Calculated properties

According to DFT-PBEsol, tetragonal ZrHfO4 (space group P4/mmm) has a formation energy of -3.48 eV per atom. At the RPBE level, trigonal Mg2HgSTe2 (space group P3m1) shows an electron effective mass of 0.10 m₀. At the DFT (LDA) level, orthorhombic Ni2OSBr2 (space group Pmm2) shows a formation energy of -0.60 eV per atom. At the DFT-PBEsol level, AuInO2 (space group R-3m) shows a formation energy of -1.04 eV per atom. At the DFT-PBE level, tetragonal ScInN2 (space group P4/mmm) (under uniaxial strain of +3% in the [001] direction) shows a volume of 12.6 Å³/atom. According to DFT-PBEsol, rhombohedral AgGaOSe (space group R3m) has a formation energy of -0.51 eV per atom. At the PBE+D3(BJ) level, trigonal InGa3Se2S2 (space group P3m1) (pressure: 2 GPa) shows a volume of 23.0 Å³/atom. According to DFT (r2SCAN), orthorhombic Pd5IrGeSi2 (space group Amm2) (+1.5% (010) biaxial strain) has a first-shell Si bond distance (max.) of 3.038 Å and a relative change in the (010) interplanar spacing of -1.707 %. As measured, ZnS (P63mc) has a shear modulus of 33.3 GPa (single crystal), a Young's modulus of 87.3 GPa (single crystal), a C11 of 122 GPa (single crystal, ultrasonic), a C12 of 66.3 GPa and a C13 of 50.9 GPa. At the PBE+D3(BJ) level, wurtzite ZnS (space group P63mc) shows an arithmetic mean of the Voigt and Reuss shear moduli of 32.28 GPa, a Hill-averaged Young's modulus of 84.83 GPa, a stiffness matrix element C11 of 121.3 GPa, a stiffness matrix element C12 of 58.68 GPa and a stiffness matrix element C13 of 44.51 GPa. At the RPBE level, monoclinic PtGe3SeSTe2 (space group Pm) shows a near-Fermi-level density of states (DOS, window half-width ≈ 0.2 eV) of 0.359 states/eV per atom. According to DFT-PBEsol, AgCu2Ge (space group F-43m) (at 6 GPa) has a volume of 13.4 Å³/atom. When Nb2O5 (C2/c) is measured, the volume is 11.91 Å³/atom (diffraction). According to DFT (r2SCAN), Nb2O5 (space group Pbam) has a volume of 17.2 Å³/atom. Experiment gives unstrained La2O3 (P-3m1) a density of 6.51 g/cm³ (approximate). Experiment gives unstrained La2O3 (hexagonal, P-3m1) a = 3.937, c = 6.13 Å. According to DFT-PBEsol, hexagonal lanthanum(III) oxide (space group P-3m1) (+1.5% (0001) biaxial strain) has a lattice parameter a of 3.963 Å, a unit-cell edge length c of 5.918 Å, a density ρ of 6.721 g/cm³, a mean nearest-neighbour (NN) spacing of 2.440 Å, a smallest first-neighbour distance of lanthanum of 2.374 Å and a first-shell La bond distance (max.) of 2.707 Å. According to GW (G₀W₀@PBE), trigonal GaAlAsSb (space group P3m1) (under uniaxial strain of -0.8% in the [0001] direction) has a calculated minimum direct band gap of 0.772 eV. At the DFT-PBEsol level, monoclinic In4GaBP6 (space group Cm) shows a volume of 21.8 Å³/atom. At the DFT-PBEsol level, orthorhombic BAlNSb (space group Pmm2) shows a first-shell N bond distance (max.) of 1.562 Å. According to DFT (r2SCAN), hexagonal TiReTe4 (space group P-6m2) has a near-Fermi-level density of states (DOS, window half-width ≈ 0.2 eV) of 0.484 states/eV per atom and a spin polarization around the Fermi energy of 31.22 %. At the DFT-PBEsol level, tetragonal Sc6CdB2Sb (space group P4/mmm) (under uniaxial strain of +3.6% in the [001] direction) shows a volume of 20.2 Å³/atom. At the DFT (r2SCAN) level, rhombohedral Ge4Si3C3 (space group R3m) (pressure: 3 GPa) shows a near-Fermi-level density of states (DOS, window half-width ≈ 0.2 eV) of 0.251 states/eV per atom. According to DFT-PBE, α-gallium orthoarsenate (-2% (0001) biaxial strain) has an E_strain of 2.683 meV per atom and an average in-plane stress (σ_xx + σ_yy)/2 (tensile > 0) of -1.242 GPa. According to DFT-PBEsol, hexagonal LaPt3B (space group P6/mmm) (+1.6% (0001) biaxial strain) has a near-Fermi-level density of states (DOS, window half-width ≈ 0.2 eV) of 0.552 states/eV per atom, an E_strain of 7.055 meV per atom and an average in-plane stress (σ_xx + σ_yy)/2 (tensile > 0) of 4.066 GPa. According to rigid-ion Morse (force field), geikielite (magnesium metatitanate) (under uniaxial strain of -1% in the [11-20] direction) has an E_strain of 0.849 meV per atom and a uniaxial stress (tension positive) of -2.554 GPa. According to DFT (r2SCAN), monoclinic RbMnMo2O8 (space group C2/m) has a calculated gap between occupied and unoccupied bands at the sampled k-points (may overestimate the band gap, reported as 0 below 0.1 eV) of 0.97 eV. According to AM05, cubic ScPb2BiO6 (space group Fm-3m) has a volume of 14.1 Å³/atom. According to DFT (r2SCAN), tetragonal Sr3HfTi2O9 (space group P4/mmm) (-1.6% (110) biaxial strain) has a relative change in the (110) interplanar spacing of 1.048 %. According to DFT-PBE, orthorhombic Pr6Ni3Sn14 (space group Pmm2) has a formation energy of -0.58 eV per atom. Measurements on unstrained HfSiO4 (amorphous) find a band gap of 6.0 eV. According to DFT-PBEsol, orthorhombic hafnium orthosilicate (HfSiO4) (space group Fmmm) (-2.4% [010] uniaxial strain, lateral dimensions fixed) has a calculated VBM–CBM gap of 4.39 eV. According to DFT-PBEsol, orthorhombic KLaTi2O6 (space group Amm2) (+1.2% [001]/[100] shear strain) (remark: doubtful) has a hole effective mass (harmonic mean over directions) of 1.254 m₀. According to hybrid DFT (HSE06), monoclinic Ge3TiO8 (space group C2/m) has a calculated minimum direct band gap of 3.804 eV. According to optB88-vdW, cubic niobium(IV) carbide (+2.4% biaxial strain in (001), no Poisson relaxation) has a near-Fermi-level density of states (DOS, window half-width ≈ 0.2 eV) of 0.407 states/eV per atom, an avg. Fermi velocity v_F of 7.470 10⁵ m/s, an E_strain of 28.79 meV per atom and an average in-plane stress (σ_xx + σ_yy)/2 (tensile > 0) of 15.79 GPa. At the DFT (r2SCAN) level, trigonal HfNbAlC (space group P-3m1) (under uniaxial strain of +3% in the [0001] direction) shows a near-Fermi-level density of states (DOS, window half-width ≈ 0.2 eV) of 0.331 states/eV per atom, an E_strain of 10.49 meV per atom and a uniaxial stress (tension positive) of 7.174 GPa. According to DFT (LDA), Pd2NiCd (space group Pmm2) has a density ρ of 11.33 g/cm³, a mean nearest-neighbour (NN) spacing of 2.654 Å, a lattice parameter a of 2.765 Å, a b-axis length of 4.367 Å, a unit-cell edge length c of 4.658 Å and a ⟨d⟩ from the Cd site to its 12 NNs of 2.719 Å.